DFT results

Formula	Symmetry	System	Theory	Remark	Result	expt.
Ag2MgSn2Cl8	C2/m	-	derived from a search for surface states (r2SCAN+rVV10)	may differ on a face or cut of like energy	semilocal E<sub>g</sub>(surface)/E<sub>g</sub>(bulk) 97 %	-
Ba₅F₃₆GeK₆Li₅RbZn₆	Cm	-	r2SCAN0	-	ΔE<sub>f</sub> -3.27 eV per atom	-
Ni<sub>11</sub>Ru<sub>11</sub>Al<sub>20</sub>Te<sub>2</sub>	P-4m2	(001) facet, slab: large	r2SCAN	-	r²SCAN ΔE<sub>ads</sub>(H) 0.05 eV; r2SCAN E<sub>ad</sub>(OOH) 4.59 eV; r2SCAN adsorption energy of H relative to that of OOH -4.54 eV	-
In<sub>2</sub>P<sub>3</sub>N<sub>7</sub>	P-42<sub>1</sub>m	-	r2SCAN	-	ε<sub>∞</sub> (r2SCAN) 5.39	-
Cs<sub>2</sub>AgNbTe<sub>4</sub>	Fddd	-	r2SCAN+rVV10	-	D<sub>calc</sub> 5.03 g/cm³; ΔE vs. competing phases -16 meV per atom; cohesion energy 3.49 eV per atom	-
Sc<sub>5</sub>GeNb<sub>18</sub>S<sub>36</sub>	P312	-	r2SCAN	-	net magnetization 0.00 μB/atom	-
Sr<sub>2</sub>Ca<sub>7</sub>(O<sub>2</sub>)(OH)<sub>16</sub>	C2/m	(001) facet	r2SCAN	-	ionization energy 3.98 eV	-
Sr3(BO3)2	R-3c	-	r2SCAN+rVV10	-	atomic volume 13.2 Å3/atom	volume = 13.48 Å³/atom (diffraction)
BiAlTe<sub>2</sub>	P-3m1	(10-13) facet	r2SCAN+rVV10	perhaps lowered by a distortion	surface energy σ 0.24 J m⁻²	-
Nb<sub>3</sub>Si<sub>2</sub>Se<sub>6</sub>F<sub>6</sub>	P321	(0001) facet	r2SCAN+rVV10	-	surface energy σ 0.05 J m⁻²	-
Ti4CuAu3	Pmma	(041) surface	r2SCAN	-	vacuum work function 4.11 eV	-
CaAl<sub>2</sub>SiC<sub>3</sub>	P6<sub>3</sub>mc	-	r2SCAN	-	shear modulus μ 128 GPa; tensile modulus 300 GPa	-